DFT results

- tetragonal GaN3Sc2 (I4/mmm), pressurized to 3 GPa: DFT-PBEsol cell volume per atom 11 Å³/atom
- ZnTiN2 (I-42d): DFT-PBEsol softest optical mode frequency at q = 0 (negative if unstable) 151.6 cm⁻¹, average high-frequency dielectric constant 8.173, directionally averaged long-wavelength refractive index 2.859, birefringence Δn (ne − no) 0.096
- orthorhombic GeS4Se4Si3 (Imm2): SevenNet-l3i5+D3(BJ) (machine-learned potential) (remark: doubtful: it relaxed to a cell whose proportions differ from the given one's by over 8%) K0 17 GPa
- CsAuZrF6 (C2): DFT-PBEsol theoretical density 4.484 g cm⁻³, average nearest-neighbor distance ⟨dNN⟩ 2.157 Å, a-axis lattice constant 6.236 Å, lattice parameter b 10.69 Å, β (conventional cell) 92.81 °, ⟨d⟩ from the Au site to its 6 NNs 2.554 Å
- monoclinic O7Sb2Zn2 (C2/c), in the unit cell of Zn2V2O7: r2SCAN+D3(BJ) average high-frequency dielectric constant 4.008, directionally averaged long-wavelength refractive index 2.002
- orthorhombic C2N2Nb3Zr (Pmmm): DFT-r2SCAN a-axis lattice constant 3.168 Å, lattice parameter b 4.521 Å, c 6.327 Å, theoretical density 7.733 g cm⁻³, average nearest-neighbor distance ⟨dNN⟩ 2.232 Å
- rhombohedral LiNbO6Sc2 (R3): optB86b-vdW me* 2.48 mₑ
- BaH2 (Pnma): DFT-r2SCAN cell volume per atom 18 Å³/atom [measured: volume = 18.54 Å³/atom (diffraction)]
- trigonal As2Ge2S5 (P-3m1): r2SCAN+rVV10 cell volume per atom 20 Å³/atom
- tetragonal AlCu2Rh (I4/mmm): DFT-HSE06 computed band gap 0.0 eV
- monoclinic CaI4Sr (P2/m), +2% equibiaxial strain in (100): HSE06+D3 computed lowest direct band-gap energy E_dir 4.677 eV, E_strain 3.059 meV per atom, mean in-plane normal stress in the tension-positive convention 0.542 GPa
- cubic NiPt7 (Fm-3m): DFT (LDA) (remark: doubtful) mean density of states in a window of roughly ±0.2 eV centred on EF 1.688 states/eV per atom
- rhombohedral AlInSe2 (R3m): DFT-r2SCAN Voigt–Reuss–Hill shear modulus 28.50 GPa, isotropic Young's modulus in the Voigt–Reuss–Hill (VRH) scheme 71.71 GPa, elastic tensor component C11 94.94 GPa, elastic tensor component C12 32.92 GPa, elastic tensor component C13 24.64 GPa, elastic tensor component C33 91.26 GPa
- Rb2CaCl2I2 (I4/mmm), +2% biaxial strain in the (001) plane, other dimensions held: GLLB-SC computed band gap 7.7 eV
- trigonal CaLa2Se3 (P-3m1), in the unit cell of BaLa2Se3: DFT-HSE06 computed band gap 0.0 eV
- AcHgO6I (P312): DFT-HSE06 computed lowest direct band-gap energy E_dir 3.188 eV